Within PBEsol, the (10-10) surface plane of R8 Ge (slab thickness 6.4 Å, H-passivated) is found to have a surface formation energy with respect to the bulk and H2 molecules of 0.407 J/m².
Within MACE-MPA-0 (machine-learned potential), the (010) surface plane of CaHfSi2 [Amm2] (4.0 Å thin film) is found to have a surface energy of 1.30 J/m².
Within PBE+D3(BJ), HfVS4 [P2/m] is found to have an a of 5.583 angstrom, a unit-cell edge length b of 3.416 angstrom, a unit cell dimension c of 5.934 angstrom, a D_calc of 5.249 g/cm3, an average nearest-neighbor distance of 2.416 angstrom and a conventional unit cell angle β of 90.13 °.
TlF-I [P4/nmm] was studied in PBE, where its computed E_g^dir equals 2.867 eV.
A (110) film of IrV (about 8 Å thick, with Rh for the outermost Ir) was studied in PBEsol, where its DOS within ~0.2 eV of E_F equals 1.237 states/eV per atom, its near-E_F spin polarization equals 0.40 % and its largest local spin magnetic moment μ_spin equals 0.163 Bohr magnetons.
A Cu_Mn center in MnCl2 [Ccce] (1 out of 8) was studied in r²SCAN, where its total spin magnetic moment of the cell equals 4 Bohr magnetons and its largest local spin magnetic moment μ_spin equals 4.389 Bohr magnetons.
A sheet of GaSe [P-6m2] (4 layers) was studied in MS2, where its computed electronic band gap equals 1.55 eV. Measurements on GaSe (monolayer, P-6m2) find a band gap of 3.5 eV (monolayer, film, scanning tunnelling spectroscopy).
Cu2CdSnTe4 [Fmm2] was studied in r2SCAN+rVV10, where its mean atomic volume equals 29.7 Å³/atom.